Computed values

We ran r2SCAN+U on VP4O12 in C2/c and found that its electron density of states mass is 29 m_e, its effective density of conduction states at 300 K is 4e+21 per cm³, its distance to the next conduction band of its spin is 0.00 eV, its hole mass is 21 m_e, its hole density of states mass is 16 m_e and its effective density of valence states at 300 K is 1.6e+21 per cm³.
When SrYb(CN2)Cl2 in Cm is calculated with r2SCAN shifted to the HSE06 gap+SOC, the theoretical onset above band gap is 0.21 eV, the onset of direct absorption at 10 per μm is 2.90 eV, the direct absorption at 589 nm is 0.00 per μm and the efficiency of an ideal solar cell 0.5 μm thick by direct absorption is 8.3 %.
We ran r2SCAN+U+rVV10 on FeSn2(BO3)2 in C2/m and found that its gap slope with pressure is -191 meV/GPa, its theoretical gap slope with log volume is 6.40 eV, its theoretical least direct gap slope with log volume is 6.30 eV, its log moment slope with log volume is 0.01 and its hydrostatic bulk modulus is 33.5 GPa.
We ran r2SCAN+rVV10 on C20H18N2O6 in P-1, #2 and found that its shear modulus is 7.2 GPa, its Young's modulus is 18.5 GPa, its Poisson ratio is 0.29, its density is 1.56 g/cm³, its hydrostatic bulk modulus is 13.4 GPa and its universal anisotropy index is 5.8.
We ran r²SCAN on TiIrAu in Cmcm, #63 and found that its unscreened plasma energy of free electrons is 3.66 eV, its least unscreened plasma energy over polarisations is 2.38 eV, its lowest plasmon is 11.88 eV, its sunlight absorbed by an opaque piece is 43 %, its daylight through a 10 nm film is 14 % and its width of hyperbolic range is 0.00 eV.
We ran r²SCAN on La3Rh2(CN)2N in I4/mmm, #139 and found that its interband ε2 (0.5 eV) is 7.7, its interband ε2 (0.75 eV) is 9.2, its interband ε2 (1 eV) is 14, its interband ε2 (1.25 eV) is 9.0, its interband ε2 (1.5 eV) is 6.8 and its interband ε2 (2 eV) is 5.8.
When RbZn2MnCl8 in P-1, #2 is calculated with r2SCAN+SOC, the magnetic anisotropy constant is 0.19 MJ/m³, the magnetic anisotropy energy is 0.35 meV per magnetic atom and the spin magnetisation is 0.16 T.
We ran r²SCAN on Pt7InSi2 in I4/mmm and found that its bulk modulus is 223 GPa.
When C14 Laves phase KAu2 is calculated with r²SCAN (remark: metallic, and in good metals electrons carry most of the heat), the electronic thermal conductivity by Wiedemann Franz at 300 K is 36 W/(m K), the bulk over shear modulus is 2.50, the longitudinal sound speed is 3.02 km/s, the transverse sound speed is 1.54 km/s, the mean sound speed is 1.73 km/s, the Debye temperature is 181 K and the minimum lattice thermal conductivity is 0.42 W/(m K).
We ran r²SCAN on MgAg5Ga6 in C2/m, #12 and found that its field gradient Vzz (Mg) is -0.70 ×10²¹ V/m², its field gradient's asymmetry (Mg) is 0.38, its quadrupole coupling size (Mg) is 3.39 MHz and its highest NQR line (Mg) is 0.991 MHz.
When Ti2Nb3Zn2 in C2/m, #12 is calculated with r²SCAN, the states at the Fermi level per eV per atom of its element (Ti 3d) is 1.19, the states at the Fermi level per eV per atom of its element (Nb 4d) is 0.89 and the states at the Fermi level per eV per atom of its element (Zn 3d) is 0.018.
We ran r²SCAN on Na5CaH7 in Cmcm and found that its volume is 13.6 Å³ per atom.
When Nb3Ir2Pt in P4/mmm, #123 is calculated with r²SCAN, the states at Fermi level with spin-orbit coupling is 0.78 per eV per atom and the cohesive energy with spin-orbit coupling is 6.79 eV/atom.
We ran r²SCAN on Pb2YSbO6 in C2/m and found that its mean Bader basin volume (Pb) is 20.8 Å³, its mean Bader basin volume (Y) is 11.9 Å³, its mean Bader basin volume (Sb) is 8.8 Å³ and its mean Bader basin volume (O) is 13.5 Å³.
We ran r2SCAN+rVV10 on C7H19CoN12 in P-1, #2 and found that its energy above hull is 235 meV/atom, its cohesive energy is 4.15 eV/atom and its density is 1.67 g/cm³.
We ran r²SCAN on Sc2Pd3Zn in P-3m1 and found that its bulk modulus is 128 GPa.
When Lu2BiGaS6 in P21/m, #11 is calculated with r2SCAN+rVV10, the energy above hull is 14 meV/atom, the cohesive energy is 4.79 eV/atom, the density is 5.65 g/cm³ and the formation energy with spin-orbit coupling is -1.439 eV/atom.
We ran r²SCAN on CaCu2P2 in I4/mmm, #139 and found that its quadrupole coupling size (Cu) is 2.67 MHz, its highest NQR line (Cu) is 1.33 MHz, its field gradient Vzz (P) is 9.23 ×10²¹ V/m² and its field gradient's asymmetry (P) is 0.00.
We ran r²SCAN on Na2UO4 in Pccn, #56 and found that its energy above hull is 37 meV/atom, its cohesive energy is 5.49 eV/atom, its density is 5.55 g/cm³ and its formation energy with spin-orbit coupling is -2.812 eV/atom. As measured, it has a formation enthalpy of -1880 kJ/mol (at 298 K, by solution calorimetry). As measured, Na2UO4 (orthorhombic, Fmmm) has a density of 5.51 g/cm³.
We ran HSE06 on C15H8BrCl2FO in Pc, #7 and found that its theoretical band gap is 3.30 eV.
When Y2ScAl6 in P6/mmm, #191 is calculated with r²SCAN, the permittivity at 633 nm (ε1) is 3.3 and the permittivity at 633 nm (ε2) is 20.
When Cu3AuF8 in P-1, #2 is calculated with r2SCAN+U, the largest spin moment within a sphere is 0.80 μB.
When CeAcSbO2 in I4mm, #107 is calculated with r²SCAN, the resistivity times mean free path along worst axis is 620 ×10⁻¹⁶ Ω m².
We ran r²SCAN on Ba2TbReO6 in Fm-3m and found that its bulk over shear modulus is 2.28, its longitudinal sound speed is 5.55 km/s, its transverse sound speed is 2.92 km/s, its mean sound speed is 3.27 km/s, its Debye temperature is 396 K and its minimum lattice thermal conductivity is 1.0 W/(m K).